First-principles data

According to HISS, Pb1 Se4 Zn3 (space group Pm-3m) has a theoretical energy band gap of 0.0 eV.
At the SOGGA11 level, Zn_{S}[0] (site 4 of 4) in Mg2 S4 Se1 Zn3 (space group Imm2) (30-atom cell) shows a theoretical maximum bandgap in the neighbourhood of the Fermi energy of 1.020 eV and a theoretical energy separation between the highest filled and lowest empty states of 0.252 eV.
According to r²SCAN+rVV10, a (110) slab of Mn1 Ta4 (space group I4/m) (15.3 Å film) has a surface energy of 3.2 J/m^2.
At the PBEsol level, MgSc2Si2 (space group P4/mbm) shows a mean density of states in a window of roughly ±0.4 eV centred on EF of 0.405 states/eV per atom.
At the LDA level, K substituting for Rb in RbH2SeI (space group Pmma) (1 in 8) shows a theoretical maximum bandgap in the neighbourhood of the Fermi energy of 3.331 eV and a theoretical energy separation between the highest filled and lowest empty states of 3.331 eV.
At the SevenNet-l3i5 (machine-learned potential) level, a neutral Fe vacancy (site 3 of 4) in Fe11Co5 (space group P4/mmm) (32-atom cell, Fe-rich) shows a formation enthalpy of 1.8 eV.
According to r²SCAN, V_{Tc}[0] in F6 Li1 Tc1 (space group Fm-3m) (32-atom cell, from the pure elements) has a formation enthalpy of 17.8 eV.
At the r²SCAN level, a (110) film of LaScAgGa (about 13 Å thick, with Al for the outermost Ga) shows an E_vac − EF of 3.1 eV.
At the PBEsol level, a (11-20) slab of C1 Ga1 V2 (space group R-3m) (5.8 Å film) shows a surface energy of 2.8 J/m^2.
According to PBEsol, the (0001) surface of IrPd3As8 (space group R-3) (3.5 Å film) has a theoretical energy band gap of 0.0 eV.
At the MACE-MPA-0+D3(BJ) (machine-learned potential) level, a (010) slab of double perovskite Ca2ScOsO6 (8.4 Å film) (remark: not the ground state) shows a surface energy of 1.7 J/m^2.
At the r²SCAN level, P_{N} in N2 S1 Zr2 (space group P-3m1) (1 in 12) shows a substitutional energy of 4.1 eV.
According to HSE06+D3, a sheet of Hf2ZrS4Se2 (space group Cm) (1 layer) has a theoretical energy band gap of 1.6 eV.
According to r²SCAN, Al4 N1 P2 Sb1 (space group Pmm2) has a mean density of states in a window of roughly ±0.4 eV centred on EF of 0.079 states/eV per atom.
At the r²SCAN+rVV10 level, Co4 Fe5 Ni1 (space group P4/m) shows a total magnetic moment per atom of 2.3 Bohr magnetons per atom. In the lab, Co4 Fe5 Ni1 (alloy, Im-3m) shows a saturation moment per atom of 2.126 μB (300 K, VSM saturation at room temperature).
According to r²SCAN, a (100) slab of Al1 Ga2 Ta1 (space group I4/mmm) (11.4 Å film) has a surface energy of 1.7 J/m^2.
According to HSE06, a (100) slab of silver gallium disulfide (AgGaS2) (space group Pmn2_1) (7.8 Å film) has an E_vac − E_CBM of 3.8 eV.
According to LDA, Sc_{Sb}[0] (site 2 of 5) in Sb5 Sc1 Se3 Te6 (space group P1) (30-atom cell, from the pure elements) (remark: doubtful: it includes the strain energy of another functional's geometry) has a formation enthalpy of -2.9 eV.
According to vdW-DF2, a neutral Sb-on-Pd antisite (site 1 of 3) in Ba2MgPd4Sb3 (space group P-4m2) (40-atom cell, from the pure elements) (remark: doubtful: it includes the strain energy of another functional's geometry) has a formation enthalpy of 2.3 eV.
According to PBEsol, Co1 Ge1 Nb1 (space group P6_3mc) has a formation enthalpy of -0.5 eV per atom.
At the PET-OMat-S (machine-learned potential) level, a neutral H vacancy (site 1 of 2) in HfSeH2 (space group R3m) (32-atom cell, from the pure elements) shows a formation enthalpy of 0.6 eV.
According to HSE06, a slab cut parallel to the (100) plane of Cu3 Pd1 (about 7 Å thick, with Li for the outermost Cu) has a theoretical energy band gap of 0.0 eV.
According to HSE03, a (001) slab of As1 Na1 S2 (space group C2/c) (13.7 Å film) has an ionization potential of 5.4 eV.
According to r²SCAN, Te_{S}[0] in Pb4 S1 Se2 Te1 (space group P-1) (32-atom cell) has an average outward displacement of the defect's nearest neighbors of 0.154 angstrom and a maximum atomic displacement in the host lattice of 0.173 angstrom.